First-principles data

HSE06 hybrid DFT run on Rb2ZnTiO4 [P21] finished: calculated minimum direct band gap = 5.49 eV
HSE06 hybrid DFT run on Tl3SbS3 [R3m] finished: calculated minimum direct band gap = 1.11 eV, calculated SOC-corrected band gap = 0.93 eV; vs measured: band gap = 1.78 eV (optical spectroscopy)
HSE06 hybrid DFT run on AgCuI2 [P4/nmm] finished: calculated minimum direct band gap = 2.26 eV
r2SCAN+rVV10 run on SiC [P-6m2] finished: calculated minimum direct band gap = 3.37 eV; vs measured: SiC (cubic, F-43m): smallest direct gap = 6.0 eV (300 K)
HSE06 hybrid DFT run on SrCd2P2 [P-3m1] finished: calculated minimum direct band gap = 1.54 eV; vs measured: band gap = 1.29 eV (a direct gap, at 298 K, by photoluminescence, on a powder)
HSE06 hybrid DFT run on K2Ga2Sb2O7 [P-3] finished: calculated minimum direct band gap = 4.65 eV
HSE06 hybrid DFT run on monoclinic GaAlO3 finished: calculated minimum direct band gap = 5.20 eV; vs measured: GaAlO3 (alloy, R-3c): band gap = 6.45 eV (film, XPS energy-loss onset)
HSE06 hybrid DFT run on CeInNSe2 [P4/nmm] finished: calculated minimum direct band gap = 1.13 eV